Computed values

According to r2SCAN, SrCa3Pt2Pd (R-3m, rhombohedral) (R-3m order with 25% unlike pairs) has a volume of 25.0 Å³ per atom.
According to rev-vdW-DF2, ordered Ga0.75Al0.25Se0.5S0.5 (P3m1, trigonal) (+2.4% uniaxial strain along [1-100]) has a volume of 23.6 Å³ per atom.
At the r2SCAN level, Zr3Ga4 (Immm, orthorhombic) (-1% biaxial strain in the (001) plane) shows a volume of 18.3 Å³ per atom.
According to PBEsol, Ge4Se5S (C2/m) has a volume of 21.7 Å³ per atom.
At the rMS-RPBEl level, ZnPd2In (Fm-3m, cubic) shows a volume of 15.8 Å³ per atom.
According to GFN1-xTB (tight binding), SnSi2 (Pmna, orthorhombic) has a volume of 24.9 Å³ per atom.
According to MACE-MPA-0 (machine-learned potential), MgCu2TiO4 (I-4, tetragonal) has a volume of 12.6 Å³ per atom.
When unstrained HgO (Pnma) is measured, the volume is 16.07 Å³/atom (diffraction). According to LDA, montroydite (mercury oxide) (Pnma, orthorhombic) (-0.8% biaxial strain in the (010) plane) (remark: doubtful: it relaxed to a cell whose proportions differ from the given one's by over 8%) has a volume of 14.2 Å³ per atom.
According to r2SCAN, PtSeO4 (Cmcm, orthorhombic) has a volume of 12.0 Å³ per atom.
At the PBEsol level, B2 PtAl shows a volume of 14.3 Å³ per atom.
According to BEEF-vdW, Rh7Ag (Fm-3m, cubic) has a volume of 14.7 Å³ per atom.
At the HSE06 level, Be2Zn3SSe4 (R3m) shows a volume of 20.1 Å³ per atom.
According to PBEsol, Hf4MnGa (P4/mcc) has a volume of 18.5 Å³ per atom.
Measurements on unstrained InSb (F-43m) find a volume of 33.98 Å³/atom (diffraction). According to SCAN, wurtzite indium(III) antimonide (+1.2% uniaxial strain along [0001]) has a volume of 35.0 Å³ per atom.
At the PBEsol level, Na2CdSiS4 (I-42m, tetragonal) shows a volume of 23.9 Å³ per atom.
At the r2SCAN level, Nb3Fe2Cu (P4/mmm, tetragonal) (remark: doubtful) shows a volume of 14.7 Å³ per atom.